Computed values

Within DFT-LDA, CH3GeNO in #62 (at 2 GPa) is found to have a hole conductivity effective mass (directional harmonic mean) of 2.395 mₑ.
Ga5Al2Sb7 in #119 was studied in PET-OMat-S (machine-learned potential), where its enthalpy of formation equals -0.1 eV per atom.
Experiment gives unstrained TeO2 (alpha-TeO2 (paratellurite), P41212) a smallest direct gap of 3.79 eV (powder, diffuse reflectance spectroscopy). gamma-tellurium(IV) oxide (+1% uniaxial strain along [001]) was studied in HSE06 hybrid DFT, where its computed lowest direct bandgap equals 4.601 eV, its median ħω of optical transitions equals 8.244 eV, its E_strain equals 0.059 meV atom⁻¹ and its uniaxial normal stress (compression negative) equals 0.370 GPa.
Within DFT-LDA, U2Fe3Sn in #194 (remark: doubtful: it includes the strain energy of another functional's geometry) is found to have an enthalpy of formation of -0.1 eV per atom.